formula & symmetry & system & method & bulk modulus K [GPa] & expt. \\
\hline
TiV2Si6 & C222 & - & PET-OMAD-S (machine-learned potential) & 161 & - \\
HfS2 & #122 & - & PBE+D3(BJ) & 17 & HfS2 (P-3m1): bulk modulus 31.9 GPa \\
beta′-AgZn & Pm-3m & - & LDA & 129 & - \\
RbLiTa2O6 & #225 & at 2.5 GPa & PET-OMat-S (machine-learned potential) & 200 & - \\
Hf8C5 & R-3m & - & SevenNet-0 (machine-learned potential) & 182 & - \\
MgZn6Se7 & R3m & - & PET-MAD-S 1.6+D3(BJ) (machine-learned potential) & 61 & - \\
SnSe & #225 & on the lattice of PbSe & PBE & 34 & unstrained SnSe (Pnma): bulk modulus 31 GPa (isothermal) \\
LuBi2O4Cl & #123 & - & r2SCAN & 82 & - \\